{"compound": "ordered Zr₀.₅Hf₀.₅Zn₂", "space_group": "F4̄3m", "method": "HSE", "volume [Å³ per atom]": 16.8}
{"compound": "Ga₂AlSb₃", "space_group": "Pmm2", "method": "PET-OMAD-S (machine-learned potential)", "volume [Å³ per atom]": 28.7}
{"compound": "Zn4OTe3", "space_group": "P-43m", "method": "OFR2", "volume [Å³ per atom]": 22.9}
{"compound": "Al₄N₃As", "space_group": "Pmm2", "method": "r²SCAN", "volume [Å³ per atom]": 12.6}
{"compound": "ordered Mg₀.₅Hg₀.₅SnP₂", "space_group": "I4̄", "method": "HSE", "volume [Å³ per atom]": 25.1}
{"compound": "defect stannite ZnIn₂Se₄", "method": "GGA-PBEsol", "volume [Å³ per atom]": 26.5, "measured": "ZnIn2Se4 (I-4): volume 26.60 Å³/atom (diffraction)"}
{"compound": "Ir3NiSi2", "space_group": "P-4m2", "method": "HSE", "volume [Å³ per atom]": 14.0}
{"compound": "InGa₂N₃", "space_group": "Imm2", "system": "at 2.5 GPa", "method": "r²SCAN", "volume [Å³ per atom]": 12.5}
{"compound": "CaZn₃Ge", "space_group": "I4mm", "method": "PET-OMat-S (machine-learned potential)", "volume [Å³ per atom]": 19.1}
{"compound": "Ba₂SnPbO₆", "space_group": "C2/m", "system": "-1% uniaxial strain along [100]", "method": "PBEsol+D3(BJ)", "volume [Å³ per atom]": 14.8}
{"compound": "RbPBr₆", "space_group": "C2/m", "system": "+3% biaxial strain in the (001) plane", "method": "DFT-LDA", "volume [Å³ per atom]": 31.4}
{"compound": "Zr₂AlSi₂", "space_group": "C2/c", "method": "PET-OMat-S (machine-learned potential)", "volume [Å³ per atom]": 17.2}